Compound & Symmetry & Case & Functional & Volume [Å³/atom] & measured \\
\hline
Hf2SnS2Se4 & P3m1 & -1.5% (0001) biaxial strain & HSE06+D3(BJ) & 22 & - \\
cubic spinel Zn2GeO4 & Fd-3m & - & SevenNet-l3i5 (machine-learned potential) & 11 & Zn2GeO4 (R-3): volume = 13.41 Å³/atom (diffraction) \\